According to r2SCAN, orthorhombic Mg<sub>4</sub>In<sub>2</sub>Ga (space group Cmcm) has a volume of 22.5 A^3/atom.
At the r2SCAN+U level, monoclinic ZrV<sub>2</sub>F<sub>8</sub> (space group C2/m) shows a volume of 13.3 A^3/atom.
According to r2SCAN, tetragonal La<sub>2</sub>PdSn<sub>8</sub> (space group P4/mmm) has a volume of 26.4 A^3/atom.
At the r2SCAN+rVV10 level, monoclinic Cs<sub>3</sub>AuO<sub>2</sub> (space group P2<sub>1</sub>/c) shows a volume of 28.1 A^3/atom. As measured, it has a volume of 28.83 Å³/atom (diffraction).
At the r2SCAN+U level, orthorhombic Li<sub>2</sub>AgCrF<sub>8</sub> (space group Cmmm) shows a volume of 11.5 A^3/atom.
At the r2SCAN+U level, Cu2UO2(AsO4)2 (space group C2/m) shows a volume of 14.1 A^3/atom.
According to r2SCAN+rVV10, monoclinic K<sub>3</sub>Bi<sub>2</sub>NpTe<sub>6</sub> (space group C2/m) has a volume of 36.6 A^3/atom.
At the r2SCAN+rVV10 level, La3YSe6 (space group P21/c) shows a volume of 29.5 A^3/atom.